Crystal	Symmetry	System	Functional	Remark	Result	experiment
MnCo3	Pmmm	(110) surface, 4.0 Å film	PBE	doubtful: the cells may differ in a second way, such as a distortion that only some of them made, so their differences needn't come from the stated change	⟨d_NN⟩ 2.381 Å; slab thickness between the outermost nuclei 3.214 Å; smallest interatomic separation 2.331 Å	-
monoclinic ordered PbSe₀.₈Te₀.₂ (100) surface	C2/m, no. 12	12.6 Å film	r²SCAN	-	calculated band gap 0.87 eV	-
L12 MnNi3	Pm-3m	-	PBE	-	average volume per atom 11.3 Å³/atom	volume 11.60 Å³/atom (diffraction)
monoclinic Ge1 O8 Sn2 Zr1	Pm, no. 6	-	HSE06	-	calculated band gap 3.16 eV	-
α-Sn (111) surface	-	7.6 Å film, hydrogen-capped	PBEsol	-	EA 4.38 eV	-
2H-TaS₂	-	-	r²SCAN+rVV10	-	electronic density of states near the Fermi level (within about 0.2 eV) 0.754 states/eV per atom	-
trigonal Al5 As3 Ga1 P3	P3m1, no. 156	neutral Ga_Al center (site 3 of 5), 48-atom cell	r²SCAN	-	mean radial shift ⟨Δr⟩ of the defect's first neighbours (negative if inward) 0.001 Å; maximum host-atom displacement Δr_max 0.004 Å	-
monoclinic Cd4 Hg1 Se8 Zn3	Cm, no. 8	-	PBE	-	crystallographic density D_x 5.608 g/cm³; ⟨d_NN⟩ 2.557 Å; a-axis length 12.04 Å; b-axis length 8.510 Å; c lattice constant 8.544 Å; angle β between the conventional lattice vectors a and c 90.01 degrees	-
ScAl2BiO6	R3	-	MACE-MPA-0 (machine-learned potential)	-	average volume per atom 10.8 Å³/atom	-
YVS6	Pm	sheet, 2 layers	rVV10	doubtful	electron work function 5.96 eV	-
trigonal Br1 I1 Pb1	P3m1, no. 156	freestanding sheet, 1 layer	LDA	-	heat of formation -1.01 eV atom⁻¹	-
orthorhombic MgGeN₂ (100) surface	Pna2₁, no. 33	13.9 Å film	PBE	-	E_surf 1.59 J m⁻²	-
LaBiAl2O6	R32	Mg substituting for Bi, 1 in 4	MACE-MPA-0 (machine-learned potential)	-	energy of substitution -2.55 eV	-
monoclinic C1 Si5	C2/m, no. 12	B_Si center (site 1 of 3), 10% B	MS2	-	electronic density of states near the Fermi level (within about 0.4 eV) 0.128 states/eV per atom	-
cubic Ge1 Ir1 Mn2	F4̄3m, no. 216	As_Ge center, 1 in 8	r²SCAN	doubtful: it includes the strain energy of another functional's geometry	energy of substitution 0.60 eV	-
cubic S2 Sn1 (001) surface	Fd3̄m, no. 227	7.9 Å film	HSE06@PBE	-	ionization potential 6.65 eV	S2 Sn1 (2H polytype, hexagonal layered, P-3m1): ionisation energy 6.44 eV (single crystal, (001) face, 300 K, XPS valence band and secondary electron cut-off)